Compound & Space group & System & Theory & Remark & Result & measured \\
\hline
SnGeSSe & Pm & -1% biaxial strain in the (001) plane & rev-vdW-DF2 & - & mean electron mass 0.24 m_e & - \\
CoNi6Al & P4/mmm & - & PBEsol & - & net moment 0.59 μB/atom & - \\
Ru2Ni2Cu3Al7 & P4mm & - & PET-OMat-S (machine-learned potential) & - & elastic constant C44 92.56 GPa & - \\
Sc3InN4 & C2/m & -2% biaxial strain in the (001) plane & LDA & - & hole mass (harmonic mean over directions) 0.589 m_e & - \\
NiPd & R-3m & - & WC & - & density of states within about 0.2 eV of the Fermi level 1.652 states/eV per atom; mean Fermi velocity 2.829 10⁵ m/s; spin polarisation near the Fermi level -77.20 %; largest spin moment on one atom 0.849 μB & - \\
La2In & P6_3/mmc & under biaxial strain of +3% in the (0001) plane & PBEsol & - & density of states within about 0.2 eV of the Fermi level 1.591 states/eV per atom; energy relative to the unstrained cell 16.20 meV/atom; mean in-plane stress, positive in tension 2.702 GPa & - \\
ZrTiVSi3 & Amm2 & +2.25% shear strain between [001] and [010] & MS2 & - & density of states within about 0.2 eV of the Fermi level 0.412 states/eV per atom & - \\
HfSTe & - & sheet, +0.75% in-plane biaxial strain & PBEsol & - & lowest optical phonon at the zone centre (negative if imaginary) 71.45 cm⁻¹ & - \\
BiS3 & R3m & - & PBE+D3(BJ) & - & energy of formation 0.06 eV/atom & - \\
SiC & P-6m2 & - & LDA & - & volume 8.9 Å³/atom & SiC (R3m): volume 10.33 Å³/atom (diffraction) \\
HfPtS4 & P2/m & - & HSE06 & - & calculated band gap 1.42 eV & - \\
TiTaSi4 & F222 & P = 4 GPa & PBE & - & lattice constant a 4.776 Å; lattice constant b 8.245 Å; lattice constant c 8.583 Å; density 6.705 g/cm³; mean distance to the nearest neighbour 2.533 Å; shortest distance from Ti to its first shell of neighbours 2.563 Å & - \\
In2Sb2Se3Te3 & Cm & - & HSE06@PBE & - & calculated band gap 0.47 eV & - \\
CuCrP2O7 & C2 & - & r²SCAN & - & largest spin moment on one atom 3.070 μB & - \\
SrZrO3 & P4/mbm & - & LDA & doubtful: it includes the strain energy of another functional's geometry & energy relative to the Pnma structure 22.57 meV/atom & - \\
Ba2CaOsO6 & Fm-3m & - & MACE-MPA-0 (machine-learned potential) & - & energy of formation -2.43 eV/atom & - \\
Ti2Au3In3 & Amm2 & - & PBEsol & - & longest distance from In to its first shell of neighbours 3.121 Å & - \\
Cs4ZrSnI12 & R-3m & - & PBEsol & doubtful: it includes the strain energy of another functional's geometry & energy of formation -1.30 eV/atom & - \\
HfZr2Ni3 & Amm2 & +2.4% [100] uniaxial strain & PBE & - & volume 16.7 Å³/atom & - \\
ScAlO3 & R3m & -2% [11-20] uniaxial strain & PBEsol & - & volume 10.3 Å³/atom & unstrained ScAlO3 (Pnma): volume 9.30 Å³/atom (283 K, diffraction) \\
ZnSc2O4 & Fd-3m & - & MACE-MPA-0 (machine-learned potential) & - & longitudinal speed of sound in a polycrystal 7.691 km/s; transverse speed of sound in a polycrystal 4.060 km/s; elastic Debye temperature 586.2 K & - \\
SnSi4CGe4 & R3m & P = 3 GPa & GFN1-xTB (tight binding) & - & volume 20.7 Å³/atom & - \\
MnTe & P6_3/mmc & - & PBE & doubtful: it relaxed to a cell whose proportions differ from the given one's by over 8% & net moment 2.04 μB/atom & - \\
hcp Sc & - & - & PBEsol & - & volume 23.7 Å³/atom & volume 24.97 Å³/atom (diffraction) \\
FeCoNi & Imm2 & -0.5% [010] uniaxial strain & PBEsol & - & volume 10.7 Å³/atom & - \\
Hf2VN3 & P2/m & - & PET-OMat-S (machine-learned potential) & - & energy of formation -1.53 eV/atom & - \\
AgTaP2 & R-3m & - & PBE & doubtful: the k-mesh, or the interpolation on it, may be too coarse & density of states within about 0.2 eV of the Fermi level 0.346 states/eV per atom & - \\
In4GeO8 & C2/m & - & PBEsol & - & energy of formation -1.59 eV/atom & - \\
LaMgGe & I41md & on the lattice of LaAlGe & PBE & - & density of states within about 0.2 eV of the Fermi level 0.810 states/eV per atom & - \\
HfMn2 & P6_3/mmc & under biaxial strain of -1% in the (11-20) plane & LDA & - & calculated band gap 0.00 eV & - \\
ordered Ge0.5Sn0.5O2 & P2_1/c & - & PBE & - & lattice constant a 5.539 Å; lattice constant b 4.692 Å; lattice constant c 5.553 Å; density 6.362 g/cm³; mean distance to the nearest neighbour 1.935 Å; β of the conventional cell 112.5 ° & - \\
RuAl2 & I4/mmm & - & PBE & - & volume 14.1 Å³/atom & - \\